{"formula": "Nb2Re2Se7Te", "sg": "Pm", "xc": "r²SCAN+rVV10", "remark": "doubtful: it includes the strain energy of another functional's geometry", "enthalpy of formation [eV atom⁻¹]": -0.57}
{"formula": "wurtzite gallium monophosphide", "sg": "P63mc", "xc": "GFN1-xTB (tight binding)", "V/N [Å³ per atom]": 22.5, "experiment": "GaP (F-43m): volume = 20.24 Å³/atom (diffraction)"}
{"formula": "gray tin (elemental tin)", "xc": "SCAN", "DOS near EF (about ±0.2 eV) [states/eV per atom]": 0.098}
{"formula": "corundum-type dithallium trioxide", "xc": "DFT (PBE)", "min. optical phonon freq. at Γ (imag. as negative) [cm-1]": 68.67}
{"formula": "Ag2ClBr", "sg": "R-3m", "case": "+1.5% biaxial strain parallel to (0001)", "xc": "DFT (PBE)", "strain component in the direction normal to (0001) [%]": -2.191}
{"formula": "InGa3O6", "sg": "Cm", "xc": "DFT (PBEsol)", "effective mass of electrons [m0]": 0.21}
{"formula": "CuWO4 (cupric tungstate)", "sg": "P-1", "case": "+3% biaxial strain parallel to (010)", "xc": "DFT (PBE)", "largest local magnetic moment (spin contribution) [Bohr magnetons]": 0.606, "energy relative to the unstrained structure [meV per atom]": 8.728, "mean in-plane stress σ∥ (positive = tensile) [GPa]": 3.940, "experiment": "unstrained CuWO4 (triclinic cuproscheelite, P-1): ordered moment = 0.67 μB (for Cu)"}
{"formula": "Co2FeZn", "sg": "P4/mmm", "xc": "DFT (PBE)", "DOS near EF (about ±0.2 eV) [states/eV per atom]": 0.770, "avg. Fermi velocity vF [10⁵ m/s]": 2.586, "spin polarization around the Fermi energy [%]": -44.68, "largest local magnetic moment (spin contribution) [Bohr magnetons]": 2.689}
{"formula": "Fe2Co3Ag3", "sg": "P4mm", "case": "+1.5% uniaxial strain along [001], other dimensions held", "xc": "r²SCAN+rVV10", "magnetization M [μ_B/atom]": 1.42}
{"formula": "B2 caesium chloride", "xc": "DFT (PBEsol)", "V/N [Å³ per atom]": 33.5, "experiment": "volume = 35.04 Å³/atom (diffraction)"}
{"formula": "CaTaO3", "sg": "Pm-3m", "xc": "optB88-vdW", "V/N [Å³ per atom]": 12.9}
{"formula": "rock salt lead monoselenide", "case": "-0.5% biaxial strain parallel to (111)", "xc": "DFT (PBEsol)", "lattice parameter a [Å]": 6.094, "volumetric mass density [g/cm³]": 8.401, "mean NN distance [Å]": 3.047, "shortest center-to-vertex distance in the Se coordination polyhedron [Å]": 3.047, "longest Se–X distance (X = first-shell neighbor) [Å]": 3.047, "strain component in the direction normal to (111) [%]": 0.546, "experiment": "unstrained PbSe (Fm-3m): a = 6.147 Å (300 K), density = 8.27 g/cm³ (theoretical (fully dense) density)"}
{"formula": "wurtzite GaAs", "sg": "P63mc", "case": "+1.2% biaxial strain in the (0001) plane", "xc": "PBEsol0", "computed direct gap Eg,dir [eV]": 1.544, "experiment": "unstrained GaAs (sphalerite, F-43m): band gap = 1.43 eV (at Γ)"}
{"formula": "EuRhGa", "sg": "Pnma", "xc": "PBE+U", "lattice parameter a [Å]": 7.600, "lattice parameter b [Å]": 4.593, "c-axis length [Å]": 7.267}
{"formula": "HfTaC2", "sg": "C2/m", "case": "ordered C2/m structure", "xc": "DFT-LDA", "remark": "doubtful: it includes the strain energy of another functional's geometry", "total-energy difference E − E(ordered Cm) [meV per atom]": 3.833}
{"formula": "TiWCo3Al3", "sg": "P-4m2", "xc": "DFT (PBEsol)", "V/N [Å³ per atom]": 12.9}
{"formula": "VTe2", "sg": "P-3m1", "xc": "PET-OMat-S (machine-learned potential)", "remark": "without LO-TO splitting", "highest Γ-point phonon frequency [cm-1]": 285}
{"formula": "HfNb2VO8", "sg": "Cmmm", "case": "uniaxially strained by +1.6% along [001], zero transverse strain", "xc": "optB86b-vdW", "magnetization M [μ_B/atom]": 0.24}
{"formula": "KH2N", "sg": "I-4", "xc": "MACE-MPA-0 (machine-learned potential)", "enthalpy of formation [eV atom⁻¹]": -0.43, "experiment": "KH2N (P21/m): formation enthalpy = -128.9 kJ/mol (single crystal, 298 K)"}
{"formula": "SrRuO3 (monostrontium ruthenate)", "sg": "I4/mcm", "case": "-0.8% biaxial strain parallel to (100)", "xc": "MACE-MPA-0 (machine-learned potential)", "energy relative to the unstrained structure [meV per atom]": 1.140, "mean in-plane stress σ∥ (positive = tensile) [GPa]": -1.829}
{"formula": "Ga2SbAs", "sg": "Pmm2", "case": "-1% biaxial strain parallel to (001)", "xc": "DFT (PBE)", "V/N [Å³ per atom]": 26.5}
{"formula": "Nowotny–Juza lithium zinc phosphide", "case": "keeping the LiZnAs lattice", "xc": "vdW-DF-C09", "compression modulus [GPa]": 44}
{"formula": "CsGaOS", "sg": "Pmm2", "xc": "DFT (PBE)", "min. optical phonon freq. at Γ (imag. as negative) [cm-1]": 37.83}
{"formula": "Cs2AuBiI6", "sg": "P4/mmm", "xc": "DFT (PBEsol)", "V/N [Å³ per atom]": 42.9}